{"formula": "orthorhombic Ga2GeNa2Se6", "sg": "Fdd2", "xc": "DFT-HSE06", "calculated largest energy gap near the Fermi level [eV]": 2.833, "calculated energy separation between the highest filled and lowest empty states [eV]": 2.833}
{"formula": "monoclinic Lu2Si2O7 (lutetium disilicate)", "sg": "C2/m", "case": "point defect Ba(Lu), 1/6 substitution", "xc": "MS0", "calculated largest energy gap near the Fermi level [eV]": 5.199, "calculated energy separation between the highest filled and lowest empty states [eV]": 0.000, "expt.": "undoped Lu2Si2O7 (C2/m): optical gap 7.15 eV (10 K, exciton peak in synchrotron VUV luminescence excitation)"}